DFT results

orthorhombic germanium(II) selenide (Pmmn) | rVV10 | atomic volume 24 Å^3/atom [observed: GeSe (Pnma): volume = 22.57 Å³/atom (diffraction)]
Li2ScBO4 (I-4) | optPBE-vdW (remark: doubtful) | mh* (harmonic average over directions) 3.643 m_e
orthorhombic AlBN2 (Pmn2_1), at a pressure of 16 GPa | DFT-r2SCAN | softest optical mode frequency at q = 0 (negative if unstable) 298.7 1/cm | average lattice thermal conductivity at 300 K 119.4 W/(m·K) | directionally averaged lattice thermal conductivity at 300 K without isotope scattering 122.8 W/(m·K)
hexagonal YNi3Cu2 (P6/mmm) | DFT (LDA) | mean density of states in a window of roughly ±0.2 eV centred on EF 0.677 states/eV per atom
rhombohedral SnCu (R-3m) | DFT-PBEsol | mean density of states in a window of roughly ±0.2 eV centred on EF 0.354 states/eV per atom | energy per atom referenced to the P63/mmc structure 177.2 meV/atom
rhombohedral Pt3Se8 (R-3) | SevenNet-0 (machine-learned potential) | B0 46 GPa
VMnAl (I4mm) | DFT (LDA) | calculated band gap 0.0 eV
tetragonal V3Ge (P4/mmm) | optPBE-vdW | E_f -0.2 eV per atom [observed: V3Ge (cubic, Pm-3n): formation enthalpy = -141.2 kJ/mol (298 K)]